{"compound": "IrIn6", "space_group": "P4/mmm", "method": "DFT-r2SCAN", "unit-cell edge length a [Å]": 4.591, "unit-cell edge length c [Å]": 7.987, "density ρ [g/cm3]": 8.692, "mean nearest-neighbour (NN) spacing [Å]": 2.903, "shortest In–neighbor distance in the first coordination shell [Å]": 2.765, "distance from In to its farthest first-shell neighbor [Å]": 3.358}
{"compound": "monoclinic FePt₂", "space_group": "C2/m", "method": "DFT-PBEsol", "unit-cell edge length a [Å]": 3.836, "unit-cell parameter b [Å]": 3.836, "unit-cell edge length c [Å]": 6.006, "density ρ [g/cm3]": 17.69, "mean nearest-neighbour (NN) spacing [Å]": 2.627, "mean interatomic distance between iron and its 12 nearest neighbouring atoms [Å]": 2.656}
{"compound": "monoclinic LiHClBr", "space_group": "Cm", "method": "DFT-r2SCAN", "unit-cell edge length a [Å]": 7.132, "unit-cell parameter b [Å]": 4.150, "unit-cell edge length c [Å]": 7.088, "density ρ [g/cm3]": 2.255, "mean nearest-neighbour (NN) spacing [Å]": 1.845, "mean nearest-neighbor distance d_NN(Cl) [Å]": 1.318}
{"compound": "CsCl-type VRu", "method": "DFT-r2SCAN", "unit-cell edge length a [Å]": 2.986, "density ρ [g/cm3]": 9.479, "mean nearest-neighbour (NN) spacing [Å]": 2.586, "experiment": "a = 3 Å (diffraction)"}
{"compound": "orthorhombic Ti₃Ru", "space_group": "Immm", "system": "-1% biaxial strain in the (001) plane", "method": "DFT-r2SCAN", "unit-cell edge length a [Å]": 3.068, "unit-cell parameter b [Å]": 4.440, "unit-cell edge length c [Å]": 9.090, "density ρ [g/cm3]": 6.563, "mean nearest-neighbour (NN) spacing [Å]": 2.611, "shortest Ti–neighbor distance in the first coordination shell [Å]": 2.581}
{"compound": "AgAlTe2", "space_group": "P3m1", "method": "DFT-HSE06", "unit-cell edge length a [Å]": 4.059, "unit-cell edge length c [Å]": 7.541, "density ρ [g/cm3]": 6.021, "mean nearest-neighbour (NN) spacing [Å]": 2.760, "mean interatomic distance between silver and its 4 nearest neighbouring atoms [Å]": 2.871}
{"compound": "orthorhombic NbMo₂Si₆", "space_group": "C222", "system": "-2% biaxial strain in the (001) plane", "method": "DFT-r2SCAN", "unit-cell edge length a [Å]": 4.589, "unit-cell parameter b [Å]": 7.893, "unit-cell edge length c [Å]": 6.598, "density ρ [g/cm3]": 6.300, "mean nearest-neighbour (NN) spacing [Å]": 2.548, "shortest Nb–neighbor distance in the first coordination shell [Å]": 2.586}
{"compound": "rhombohedral HgZnSSe", "space_group": "R3m", "method": "DFT-r2SCAN", "unit-cell edge length a [Å]": 4.070, "unit-cell edge length c [Å]": 40.66, "density ρ [g/cm3]": 6.441, "mean nearest-neighbour (NN) spacing [Å]": 2.471, "shortest Hg–neighbor distance in the first coordination shell [Å]": 2.511, "distance from Hg to its farthest first-shell neighbor [Å]": 2.626}
{"compound": "In4GaAsSb4", "space_group": "R3m", "system": "at 1.5 GPa", "method": "DFT-r2SCAN", "unit-cell edge length a [Å]": 4.471, "unit-cell edge length c [Å]": 54.85, "density ρ [g/cm3]": 5.725, "mean nearest-neighbour (NN) spacing [Å]": 2.700, "shortest As–neighbor distance in the first coordination shell [Å]": 2.625, "distance from As to its farthest first-shell neighbor [Å]": 2.694}
{"compound": "Pd3Al", "space_group": "Immm", "method": "DFT-r2SCAN", "unit-cell edge length a [Å]": 4.000, "unit-cell parameter b [Å]": 4.015, "unit-cell edge length c [Å]": 7.253, "density ρ [g/cm3]": 9.871, "mean nearest-neighbour (NN) spacing [Å]": 2.699, "mean interatomic distance between aluminum and its 12 nearest neighbouring atoms [Å]": 2.746}
{"compound": "rhombohedral YAlO₃", "space_group": "R3̄c", "system": "-1.2% biaxial strain in the (0001) plane", "method": "DFT-HSE06", "unit-cell edge length a [Å]": 5.190, "unit-cell edge length c [Å]": 12.70, "density ρ [g/cm3]": 5.514, "mean nearest-neighbour (NN) spacing [Å]": 1.941, "shortest Al–neighbor distance in the first coordination shell [Å]": 1.872, "distance from Al to its farthest first-shell neighbor [Å]": 1.872, "experiment": "unstrained YAlO3 (orthorhombic perovskite, Pnma): density 5.35 g/cm³"}
{"compound": "monoclinic CdSnO₃", "space_group": "P2₁/m", "system": "-0.75% uniaxial strain along [010]", "method": "DFT-r2SCAN", "unit-cell edge length a [Å]": 5.843, "unit-cell parameter b [Å]": 3.228, "unit-cell edge length c [Å]": 8.357, "density ρ [g/cm3]": 6.208, "mean nearest-neighbour (NN) spacing [Å]": 2.057, "shortest O–neighbor distance in the first coordination shell [Å]": 2.005, "experiment": "unstrained CdSnO3 (perovskite type, Pnma): density 7.615 g/cm³ (X-ray cell volume)"}